Calculated properties

Formula	Symmetry	Method	V/N [Å3/atom]	experiment
monoclinic Hf₄ZrC₂N₃	#12	PET-OMAD-S (machine-learned potential)	12	-
YZrPSe	R3m	PET-OMat-S (machine-learned potential)	21	-
monoclinic Nb₃VO₁₀	#6	r2SCAN+D3(BJ)	13	-
triclinic SnPbCd₂Br₄I₄	#2	r2SCAN+rVV10	35	-
orthorhombic Cs₂ZnCl₃F₂	#38	DFT-PBEsol	26	-
spinel CdIn2O4	Fd-3m	SCAN+rVV10	14	volume 13.75 Å³/atom (diffraction)
rhombohedral LiLuS₂	#166	HISS	19	-
tetragonal Pb₃PdO₄	#139	WC	16	-
ω-Ti	-	r2SCAN+rVV10	17	Ti (P63/mmc): volume 17.66 Å³/atom (diffraction)
orthorhombic NbW₃	#71	DFT-r2SCAN	16	-
orthorhombic Mg₂Pd₂Ag₉Au₃	#38	DFT-r2SCAN	17	-
rhombohedral K₃LaBr₆	#148	DFT-HSE06	42	-
MgHfNiCu	F-43m	DFT-PBEsol	15	-
triclinic V₆W	#2	DFT-PBEsol	13	-
rhombohedral LaAuS₂	#166	DFT-r2SCAN	31	-
cubic TaCoGe	#215	MACE-MPA-0 (machine-learned potential)	16	-